the gadolinium aluminum tungsten oxide GdAlWO₆ (Pc) was studied in r²SCAN+U, where its average volume per atom equals 11.6 A^3/atom.
Cu1 Fe1 Ni1 S4 Tl2 (P4₂22) was studied in HSE06+D3, where its average volume per atom equals 22.0 A^3/atom.
Within r2SCAN, intermetallic NbRh₂Zn (Fm3̄m) is found to have an average volume per atom of 14.6 A^3/atom.
intermetallic Ti₃Fe₂Al₃ (P4/mmm) was studied in PBE, where its average volume per atom equals 14.3 A^3/atom.
Experiment gives KAlH4 (I41/a) a volume of 15.62 Å³/atom (diffraction). Within r2SCAN, the potassium aluminum hydride KAlH₄ (I4₁/a) is found to have an average volume per atom of 15.0 A^3/atom.
Within r2SCAN, the lithium zirconium nitride Li₅ZrN₃ (R3m) is found to have an average volume per atom of 9.4 A^3/atom.
Within r2SCAN, the manganese cobalt arsenide Mn₂CoAs₂ (Ibam) is found to have an average volume per atom of 16.2 A^3/atom.
Measurements on C3 Cl3 N3 (Pmmn) find a volume of 21.63 Å³/atom (diffraction). Within r²SCAN+rVV10, C3 Cl3 N3 (C2/c) is found to have an average volume per atom of 16.9 A^3/atom.